Simulation summary

- CuB2O4 (space group P21/c): DFT-r2SCAN cell volume per atom 9.2 Å³ per atom [lab value: CuB2O4 (I-42d): volume = 8.90 Å³/atom (diffraction)]
- Ba₄As₂Te (space group Cc, no. 9): r2SCAN+rVV10 cell volume per atom 36.8 Å³ per atom
- Cr₅Co₄O₁₉ (space group P1̄, no. 2): r2SCAN+U+rVV10 cell volume per atom 19.4 Å³ per atom
- AlGaZnO₄ (space group P4₁22, no. 91): DFT-r2SCAN cell volume per atom 9.9 Å³ per atom
- Pt₃Cs₂Ge₄ (space group I4/mmm, no. 139): r2SCAN+rVV10 cell volume per atom 24.0 Å³ per atom
- Na₈Ba₃SrMg₄P₈O₃₂ (space group P1̄, no. 2): DFT-r2SCAN cell volume per atom 12.0 Å³ per atom
- Zn₃Pt₄Ba₅K₃C₁₂P (space group P3m1, no. 156): r2SCAN+rVV10 cell volume per atom 21.4 Å³ per atom
- Bi6TiF22 (space group P-1): DFT-r2SCAN cell volume per atom 15.3 Å³ per atom
- ZrSi2O6 (space group P-31m): DFT-r2SCAN cell volume per atom 9.4 Å³ per atom
- ordered CdSe₀.₂₅S₀.₇₅ (space group I4/mmm, no. 139): DFT-r2SCAN cell volume per atom 21.0 Å³ per atom
- Ce₂AsO₂ (space group P3̄m1, no. 164): DFT-r2SCAN cell volume per atom 18.9 Å³ per atom
- Ba2TeO5 (space group Pnma): DFT-r2SCAN cell volume per atom 15.5 Å³ per atom
- CdZn3Be4Se8 (space group P-42m): DFT-r2SCAN cell volume per atom 20.5 Å³ per atom
- GaY₄Se₃ (space group Pm3̄m, no. 221): DFT-r2SCAN cell volume per atom 24.4 Å³ per atom
- Os₆Ru₄₅W₄Ca (space group P6̄m2, no. 187): DFT-r2SCAN cell volume per atom 13.9 Å³ per atom
- BaTe (space group P6₃/mmc, no. 194): r2SCAN+rVV10 cell volume per atom 43.1 Å³ per atom [lab value: BaTe (Fm-3m): volume = 42.62 Å³/atom (diffraction)]